[DFT (PBEsol)] Y6Ga2O (yttrium gallium oxide) (Fm-3m): E_form = -0.92 eV per atom
[PET-OMat-S (machine-learned potential)] Ca7Bi3O2 (calcium bismuth oxide) (I4/mmm), +1.6% biaxial strain parallel to (001): E_strain = 3.047 meV/atom, avg. in-plane stress (+ = tension) = 1.144 GPa
[PET-OMat-S (machine-learned potential)] ScVFe2C (scandium vanadium iron carbide) (P4/mmm): E_form = -0.11 eV per atom
[DFT (r2SCAN)] H4Hg2N2BrCl (Pmm2), -2.4% biaxial strain parallel to (001): hole effective mass (harmonic mean over directions) = 0.822 m₀, E_strain = 2.967 meV/atom, avg. in-plane stress (+ = tension) = -1.138 GPa
[hybrid DFT (HSE06)] Ca2TeF2 (P-3m1), -1% biaxial strain parallel to (11-20): electron band mass = 0.53 m₀
[r²SCAN+D3(BJ)] antimony telluride (P21/m): electron band mass = 0.08 m₀
[MACE-MPA-0 (machine-learned potential)] Co6Ge5Al (Cmmm): E_form = -0.15 eV per atom
[MACE-MPA-0 (machine-learned potential)] ordered In0.5Al0.5Bi (Amm2): transverse elastic wave velocity in the polycrystal = 1.318 km s⁻¹, Debye temperature from elastic constants = 133.4 K
[hybrid DFT (HSE06)] intermetallic Y6Fe4AgAu (I4/mmm) (remark: doubtful: it relaxed to a cell whose proportions differ from the given one's by over 8%): volume per atom = 23.2 Å³ per atom
[DFT (PBEsol)] hexagonal lithium peroxide (P63/mmc), -3% biaxial strain parallel to (10-10): E_strain = 9.757 meV/atom, avg. in-plane stress (+ = tension) = -6.202 GPa
[WC] Ba2TiTaO6 (barium titanium tantalum oxide) (Fm-3m), external pressure of 4.5 GPa: volume per atom = 12.9 Å³ per atom
[vdW-DF-C09] Mn2Rh3As (manganese rhodium arsenide) (P-3m1): E_form = -0.16 eV per atom
[r²SCAN+D3(BJ)] intermetallic Ca2In (Cmcm), external pressure of 4.5 GPa (remark: doubtful: the cell's symmetry or starting geometry may have kept it from a lower structure): volume per atom = 28.1 Å³ per atom; vs experimental value: Ca2In (Pnma) at ambient pressure: volume 32.53 Å³/atom (diffraction)
[MACE-MPA-0 (machine-learned potential)] CdSnGe2P3As (P1): volume per atom = 23.8 Å³ per atom
[PBEsol+SOC] intermetallic Co6PtNi2 (P-3m1): density of electronic states g(E) within roughly 0.2 eV on either side of the Fermi level = 0.919 states/eV per atom, max. atomic spin moment m_s = 1.694 μB, magnitude of the largest atomic orbital magnetic moment = 0.077 μB
[SCAN] AgNCO (R3m), with the lattice vectors of NaNCO: theoretical E_g = 1.95 eV